First-principles data

Hf2ZrVN4 (R3m), Ta substituting for Hf (site 2 of 2), 1 in 8 by GGA-PBEsol (remark: doubtful: the cells may differ in a second way, such as a distortion that only some of them made, so their differences needn't come from the stated change) => N(E) within ~0.4 eV of E_F 0.373 states/eV per atom
(11-20)-oriented Au2In2SnBi surface (R3m), 4.6 Å film by HSEsol => N(E) within ~0.2 eV of E_F 0.337 states/eV per atom
Mg7In (Fm-3m), Sn replacing In, 1 in 8 by PET-OMat-S (machine-learned potential) => energy of substitution -0.14 eV
Mg4Pt2GaGe (P-6m2) by SevenNet-0 (machine-learned potential) => shear modulus (VRH average) 25.80 GPa, polycrystalline Young's modulus (Hill) 70.78 GPa, C11 138.0 GPa, C12 101.5 GPa, C13 54.22 GPa, C33 139.1 GPa
plutonium monosilicide (PuSi) (Pnma) by GAM => total magnetic moment per atom 3.03 μ_B/atom [measured: saturation moment per atom 0.165 μB (saturation magnetisation)]
filled beta-Mn-type Mo3Pd2N, C replacing N, 1 in 4 by GGA-PBEsol => N(E) within ~0.4 eV of E_F 0.593 states/eV per atom
AlB2-type ScZn2 by r²SCAN => heat of formation -0.42 eV/atom
(001)-oriented Sc2CrC2 surface (C2/m), 5.5 Å film by r²SCAN => average nearest-neighbor distance 1.998 Å, height difference between the highest and lowest nuclei in the film 4.668 Å, minimum interatomic distance 1.767 Å